{"formula": "V₅Ge", "sg": "Cmmm, #65", "xc": "MACE-MPA-0 (machine-learned potential)", "arithmetic mean of the Voigt and Reuss shear moduli [GPa]": 58.54, "modulus of elasticity (Hill average) [GPa]": 157.3, "Poisson's ratio (Hill)": 0.343, "polycrystalline longitudinal sound velocity [km s⁻¹]": 6.009, "transverse wave speed cT in a polycrystalline solid [km s⁻¹]": 2.935, "Debye temperature (elastic) [K]": 414.0}
{"formula": "Na2HgBi", "sg": "Cmcm", "xc": "HISS", "atomic volume [A^3/atom]": 29}
{"formula": "Mo₂Cr₃Fe", "sg": "R3̄m, #166", "case": "+1.5% uniaxial strain along [11-20]", "xc": "PET-OMat-S (machine-learned potential)", "atomic volume [A^3/atom]": 13}
{"formula": "BaCu₂Sb₂", "sg": "P4/nmm, #129", "xc": "HSE06", "ΔHf [eV per atom]": -0.6}
{"formula": "MnPtCu₂", "sg": "I4/mmm, #139", "case": "+1.5% uniaxial strain along [110]", "xc": "HSE06", "atomic volume [A^3/atom]": 14}
{"formula": "Ba₂CaNbO₆", "sg": "C2/m, #12", "case": "-4.5% uniaxial strain along [100]", "xc": "HSE06", "atomic volume [A^3/atom]": 15}
{"formula": "Hf₂ZrVN₄", "sg": "P3m1, #156", "xc": "r²SCAN", "electrical resistivity at 300 K [μΩ cm]": 91}
{"formula": "fluorite-type AuIn₂", "xc": "HSE06", "remark": "without LO-TO splitting", "ω_max(Γ) [1/cm]": 117}
{"formula": "Hf2ZrTi3N6", "sg": "C2/m", "case": "at 12 GPa", "xc": "HSE06", "N(E) within ~0.4 eV of EF [states/eV per atom]": 0.301}
{"formula": "ZrTi₃S₈", "sg": "R3̄m, #166", "case": "at 6 GPa", "xc": "GFN1-xTB (tight binding)", "lowest zone-centre optic mode frequency (negative when imaginary) [1/cm]": -31.20}
{"formula": "wurtzite cadmium telluride", "sg": "P6₃mc, #186", "case": "-0.5% uniaxial strain along [0001]", "expt.": "CdTe (P63mc): band gap = 1.47 eV (film, UV-Vis absorption)", "xc": "sX-LDA", "computed Eg [eV]": 1.4}
{"formula": "LiAlPb2O6", "sg": "R3", "xc": "r²SCAN", "unit-cell edge length a [Å]": 5.289, "c-axis length [Å]": 14.17, "mass per unit volume [g cm⁻³]": 7.900, "average nearest-neighbor distance [Å]": 1.971, "average distance from Pb to its 6 nearest neighbors [Å]": 2.194}